Calculated properties

GGA-PBE run on SrTi2ZrO6 (space group P4/mmm, #123), at a pressure of 4 GPa finished: V/N = 12 Å³ per atom
r2SCAN meta-GGA run on Nb2Se3 (space group P21/m, #11) finished: V/N = 21 Å³ per atom [experiment: volume = 20.02 Å³/atom (diffraction)]
PET-OMat-S (machine-learned potential) run on Fe2Co3Ni3 (space group P-4m2, #115) finished: V/N = 11 Å³ per atom
optB88-vdW run on gamma′-NbCo3, at a pressure of 7.5 GPa finished: V/N = 12 Å³ per atom
PET-MAD-S 1.6 (machine-learned potential) run on tetragonal Sr2MgWO6, at a pressure of 10 GPa finished: V/N = 12 Å³ per atom
GGA-PBEsol run on Si7Ge3Sn4 (space group Imm2, #44), under uniaxial strain of +0.5% in the [010] direction finished: V/N = 24 Å³ per atom
CHGNet 0.3.0 (machine-learned potential) run on zinc-blende SiGe (space group F-43m) finished: V/N = 22 Å³ per atom
GGA-PBE run on ordered In0.5Al0.5As0.5Sb0.25P0.25 (space group P1, #1), ordering with P1 symmetry, 67% of pairs unlike finished: V/N = 27 Å³ per atom
r2SCAN meta-GGA run on BaAl4 (space group I4/mmm, #139), (001) plane strained biaxially by +3% finished: V/N = 25 Å³ per atom
PET-MAD-S 1.6 (machine-learned potential) run on In2S2Te (space group I4/mmm) finished: V/N = 24 Å³ per atom
r²SCAN+D3(BJ) run on 3R-WS2 finished: V/N = 18 Å³ per atom [experiment: volume = 17.74 Å³/atom (diffraction)]
rigid-ion Morse (force field) run on BaSnGe3O9 (space group P-6c2, #188), (10-10) plane strained biaxially by +2.4% finished: V/N = 17 Å³ per atom [experiment: unstrained BaSnGe3O9 (P-6c2): volume = 15.04 Å³/atom (diffraction)]
rSCAN run on α-Ta5Si3 finished: V/N = 16 Å³ per atom [experiment: volume = 15.44 Å³/atom (diffraction)]
PET-OMat-S (machine-learned potential) run on TaVMoO8 (space group Cm, #8), (100) plane strained biaxially by -4.5% finished: V/N = 13 Å³ per atom
MACE-MPA-0 (machine-learned potential) run on CuFeSn2O6 (space group R3, #146) finished: V/N = 12 Å³ per atom
GGA-PBE run on LiZr2S4 (space group C2/m, #12), (100) plane strained biaxially by -1.2% finished: V/N = 20 Å³ per atom
r2SCAN meta-GGA run on ordered Ga0.5Al1.5Se3 (space group Cm, #8) finished: V/N = 22 Å³ per atom
GGA-PBE run on zinc-blende InP (space group F-43m) finished: V/N = 26 Å³ per atom [experiment: volume = 25.41 Å³/atom (diffraction)]
GGA-PBEsol run on VPtSi (space group F-43m) finished: V/N = 16 Å³ per atom
PET-OMat-S (machine-learned potential) run on ordered PbSe0.5Te0.5 (space group P4/mmm, #123), at a pressure of 1.5 GPa finished: V/N = 32 Å³ per atom
PET-OMat-S (machine-learned potential) run on Ag3Cu3Sn2 (space group Pm, #6), under uniaxial strain of -1% in the [001] direction finished: V/N = 17 Å³ per atom
PBE+U run on KCoFeF6 (space group P321, #150) finished: V/N = 15 Å³ per atom
PET-OMAD-S (machine-learned potential) run on Zr4Co7Ge6 (space group Im-3m, #229), under uniaxial strain of +1% in the [110] direction finished: V/N = 14 Å³ per atom
GGA-PBE run on ScGaAl2N4 (space group P-42m), at 15 GPa finished: V/N = 11 Å³ per atom
SevenNet-0 (machine-learned potential) run on BaAl2HfO6 (space group I-42m, #121) finished: V/N = 11 Å³ per atom
PBE+D3 run on β-Si3N4, (0001) plane strained biaxially by +0.8% finished: V/N = 11 Å³ per atom [experiment: unstrained Si3N4 (P63/m): volume = 10.39 Å³/atom (200 K, diffraction)]
PET-OMAD-S+D3(BJ) (machine-learned potential) run on epsilon-InSe (space group P-6m2, #187), (0001) plane strained biaxially by -2% finished: V/N = 27 Å³ per atom
PET-MAD-S 1.6 (machine-learned potential) run on Ni2AsBi (space group P-6m2, #187), (0001) plane strained biaxially by +0.75% finished: V/N = 17 Å³ per atom
PET-OMat-S (machine-learned potential) run on ordered CsSnCl1.5Br1.5 (space group P4mm, #99) finished: V/N = 39 Å³ per atom
AM05 run on NaGa4 (space group I4/mmm, #139) finished: V/N = 20 Å³ per atom [experiment: volume = 20.17 Å³/atom (diffraction)]
GGA-PBE run on InAlAsBi (space group Pm, #6) finished: V/N = 31 Å³ per atom
PET-OMat-S (machine-learned potential) run on ordered In0.75Ga0.25N (space group Pm, #6), under uniaxial strain of +0.8% in the [010] direction finished: V/N = 15 Å³ per atom